{"formula": "cubic ZrPtGe", "sg": "F-43m, No. 216", "case": "under 6 GPa", "xc": "GGA-PBEsol", "V/N [Å³/atom]": 19, "lab value": "ZrPtGe (Pnma) at ambient pressure: volume = 16.91 Å³/atom (295 K, diffraction)"}
{"formula": "trigonal YScAlN3", "sg": "P3m1, No. 156", "case": "-2% isotropic strain within the (0001) plane", "xc": "HSEsol", "theoretical electronic band gap [eV]": 1.2}
{"formula": "cubic CdSe", "sg": "F-43m, No. 216", "xc": "GW (G₀W₀@PBE)", "theoretical electronic band gap [eV]": 1.3, "lab value": "band gap = 1.7 eV (sphalerite, 300 K, direct)"}
{"formula": "BeZnTe2", "sg": "P-4m2", "xc": "HSE06@PBE", "theoretical electronic band gap [eV]": 2.4}
{"formula": "tetragonal NbRuN", "sg": "P4/nmm, No. 129", "xc": "r2SCAN meta-GGA", "electronic density of states near the Fermi level (within about 0.2 eV) [states/eV per atom]": 0.609, "Drude plasma energy ħω_p averaged over directions [eV]": 5.180, "Drude plasma frequency for light polarized in the basal plane [eV]": 6.189, "intraband plasma frequency ω_p (E ∥ c) [eV]": 1.971, "orientation-averaged ρλ product [10⁻¹⁶ Ω m²]": 9.896, "in-plane ρλ product [10⁻¹⁶ Ω m²]": 7.136}
{"formula": "wulfenite (PbMoO4)", "xc": "PET-OMAD-S (machine-learned potential)", "elastic tensor component C44 [GPa]": 23.86, "ν_VRH": 0.342, "polycrystalline longitudinal elastic wave velocity v_l [km s⁻¹]": 3.858, "transverse sound velocity v_t of the polycrystalline aggregate [km s⁻¹]": 1.891, "Debye temperature derived from elastic moduli [K]": 257.9, "lab value": "C44 = 26.4 GPa (experiment of Gabrielyan 1975), Poisson's ratio = 0.35, longitudinal speed of sound = 3.66 km/s, transverse speed of sound = 1.876 km/s (298 K, Hill average from single-crystal elastic constants, ultrasonic pulse), Debye temperature = 190 K (from elastic constants)"}
{"formula": "rhombohedral Zn2STe", "sg": "R3m, No. 160", "case": "ε_[0001] = -1%, uniaxial", "xc": "GGA-PBEsol", "mean transverse normal strain [%]": 0.283}
{"formula": "rhombohedral TiWC", "sg": "R3m, No. 160", "xc": "r2SCAN+rVV10", "E_form [eV per atom]": -0.4}
{"formula": "orthorhombic CaSSe4", "sg": "Cmcm, No. 63", "xc": "GGA-PBEsol", "theoretical electronic band gap [eV]": 0.0}
{"formula": "NaCl-type MgSe", "xc": "HSE06@PBE", "theoretical minimum vertical band gap [eV]": 3.621, "lab value": "MgSe (zinc blende, F-43m): band gap = 4.05 eV (300 K)"}
{"formula": "Mg2Ni3B", "sg": "R-3m", "xc": "SevenNet-0 (machine-learned potential)", "E_form [eV per atom]": -0.3}
{"formula": "rhombohedral MgCaO2", "sg": "R-3m, No. 166", "xc": "PET-OMAD-S (machine-learned potential)", "bulk modulus [GPa]": 129}
{"formula": "trigonal TaWSi", "sg": "P3m1, No. 156", "xc": "GGA-PBEsol", "V/N [Å³/atom]": 16}
{"formula": "antifluorite Na2S", "xc": "GW (G₀W₀@PBE)", "theoretical electronic band gap [eV]": 4.2}
{"formula": "hexagonal Zn2SSe", "sg": "P-6m2, No. 187", "xc": "GGA-PBEsol", "V/N [Å³/atom]": 17}
{"formula": "cubic HfCu2In", "sg": "Fm-3m, No. 225", "xc": "GGA-PBEsol", "density [g/cm³]": 11.15, "mean nearest-neighbour distance [angstrom]": 2.730, "lattice parameter a [angstrom]": 6.304, "average of the 8 shortest interatomic distances from the Hf site [angstrom]": 2.730, "lab value": "a = 6.351 Å (single crystal, single-crystal X-ray diffraction)"}